Calculated properties

MnCoPt3Pd3 (P-4m2) was studied in DFT (PBEsol), where its mean density of states in a window of roughly ±0.2 eV centred on EF equals 1.329 states/eV per atom, its spin polarisation near the Fermi level equals -34.83 % and its maximum site-projected spin moment equals 3.961 μB.

Nb2Ta2AsP3 (#5) (-2% uniaxial strain along [100]) was studied in DFT (r2SCAN), where its E(ε) − E(0) equals 8.154 meV per atom and its longitudinal stress in uniaxial tension (+) or compression (−) equals -8.054 GPa.

Within SevenNet-l3i5 (machine-learned potential), CoMnY2O6 (#187) (remark: not the ground state) is found to have a cell volume per atom of 13 Å³/atom.

Within DFT (LDA), NbTaCuNaO6 (#146) is found to have a bulk modulus of 199 GPa.

SnMg2O4 (#55) was studied in rigid-ion Morse (force field), where its cell volume per atom equals 11 Å³/atom.

Within DFT (PBE), LaYSi2O7 (#5) (on the lattice of YLuSi2O7) is found to have a CBM effective mass of 0.59 m₀.

Within DFT (PBEsol), wurtzite CdTe is found to have a Debye temperature from elastic wave velocities of 152.5 K. As measured, CdTe (F-43m) has a Debye temperature of 158 K (from elastic constants, from measured elastic constants).

Within AM05, CuLaOSe (#129) (-0.5% biaxial strain in the (110) plane) is found to have a CBM effective mass of 0.62 m₀.

Within DFT (PBEsol), Sr2GeMnO6 (#164) (remark: not the ground state) is found to have a magnetic moment of 0.3 μ_B/atom.

Ni2Co4Hf3Si6 (#22) (-0.5% biaxial strain in the (001) plane) was studied in DFT (PBEsol), where its lattice parameter a equals 5.205 Å, its b-axis length equals 9.571 Å, its lattice parameter c equals 15.73 Å, its ρ_calc equals 8.961 g cm⁻³, its average nearest-neighbor distance ⟨dNN⟩ equals 2.346 Å and its shortest Si nearest-neighbour distance equals 2.217 Å.

C2Si (#44) was studied in PET-OMAD-S (machine-learned potential), where its cell volume per atom equals 9 Å³/atom.

Within DFT (PBEsol), Bi3Ga2In (#156) is found to have a mean density of states in a window of roughly ±0.2 eV centred on EF of 0.140 states/eV per atom.